- LiPtAl₂ [Fm3̄m]: r2SCAN cell volume per atom 13.8 Å³ per atom; vs experiment: volume 13.44 Å³/atom (diffraction)
- Pb₃O₄ [P4₂/mbc]: AMSET without the carriers' screening of phonons (r²SCAN's bands fitted to HSE06's, with spin-orbit coupling) Fröhlich scattering fraction for holes in the impurity-free crystal at 900 K 98 %, AMSET peak σS² along the most favorable axis divided by σS² along the least favorable axis at equal p-type doping and 900 K 1.2, maximum p-type power factor along the best axis at 900 K from AMSET 3.4 μW/(cm K²), σ (p = 10¹⁹ cm⁻³, 900 K, AMSET) 1 S/cm, AMSET-calculated mobility at 900 K for a hole concentration of 10¹⁹ cm⁻³ 1 cm²/Vs
- Nb₂WO₃ [P4/mmm]: r2SCAN cell volume per atom 12.2 Å³ per atom
- Be2SiO4 [R-3], (21-31) surface: r2SCAN valence band maximum below the vacuum level 7.73 eV
- Pd₃PtAl₄ [I4/mmm], (114) surface plane: r2SCAN E_surf 1.28 J/m²
- Rb3KGa4O8 [P212121]: r²SCAN+rVV10 ΔEf -2.05 eV per atom
- Y₂ThRu₆ [C2/c]: r2SCAN bulk modulus 178 GPa
- monoclinic As₂Se₃ [P2₁/c]: r²SCAN+rVV10 hole effective mass in the heaviest direction 5.71 m_0, vertical energy spacing from the valence band edge to the next band below 0.33 eV, minimum VB1–VB2 splitting over states near the VBM 0.16 eV, magnitude of the exchange splitting of the valence band edge 0.00 eV
- Ca₃HfAs₂F₄ [P3̄m1]: r2SCAN calculated density 5.05 g/cc, energy relative to competing phases 27 meV per atom, cohesive energy 5.25 eV per atom
- Au₂Be [I4/mmm]: r2SCAN cell volume per atom 14.3 Å³ per atom
- Sr₂RuC₁₈H₁₈Cl₆ [P3̄]: r²SCAN+rVV10 ΔEf -0.48 eV per atom
- tetradymite-type Bi₂Te₂Se [R3̄m]: HSE06 calculated min. direct gap 0.71 eV; vs experiment: band gap 0.28 eV (kawazulite, rhombohedral tetradymite-type, 295 K, infrared transmission)
- La₄YCu [Cmcm]: r2SCAN net magnetic moment μ 0.00 μB per atom
- D019 WIr₃: r2SCAN cell volume per atom 14.4 Å³ per atom; vs experiment: volume 14.35 Å³/atom (diffraction)
- ordered ZnSe₀.₂₅S₀.₇₅ [R3m]: HSE06 calculated min. direct gap 2.64 eV, calculated energy gap including spin-orbit interaction 2.51 eV, calculated density 4.37 g/cc, energy relative to competing phases 10 meV per atom
- LaMgPt [P6̄2m]: r2SCAN cell volume per atom 23.5 Å³ per atom
- Ta3V2SiC [Fd-3m]: PBEsol modulus of rigidity 125 GPa, elastic modulus 320 GPa
- chalcopyrite LiAlTe₂, temperature: 300: r²SCAN+rVV10 κL along the highest-κ direction at 300 K (r2SCAN, BTE) 7.51 W/(m·K), lattice contribution to the thermal conductivity at 300 K (directional average, single isotope per element, r2SCAN + BTE) 6.51 W/(m·K), τ_4ph⁻¹/τ_tot⁻¹ for heat-carrying modes (r2SCAN-BTE, T = 300 K) 15.6 %, thermal-conductivity-weighted median phonon mean free path at 300 K from r2SCAN BTE calculations 77.5 nm, phononic thermal conductivity κph parallel to the crystallographic a axis at 300 K from the BTE at the r2SCAN level 5.61 W/(m·K), lattice thermal conductivity along the b axis at 300 K (BTE, r2SCAN) 5.61 W/(m·K)
- CsHf₃Bi₄Sb [P6/mmm]: r2SCAN cell volume per atom 33.7 Å³ per atom
- CeMgSbN [P4/nmm]: r2SCAN calculated density 5.80 g/cc, energy relative to competing phases 46 meV per atom, cohesive energy 4.38 eV per atom
- Ca2ScN2 [P-3m1]: r2SCAN ΔEf -1.32 eV per atom
- Hf₂CI₂ [P3̄m1]: r2SCAN modulus of rigidity 27 GPa, elastic modulus 65 GPa
- Rh3IrS6 [P-1]: r²SCAN+rVV10 bulk modulus 174 GPa
- LaN [Imm2]: r²SCANh calculated min. direct gap 1.77 eV, calculated density 6.78 g/cc, energy relative to competing phases -221 meV per atom; vs experiment: LaN (cubic, Fm-3m): density 6.73 g/cm³ (298 K)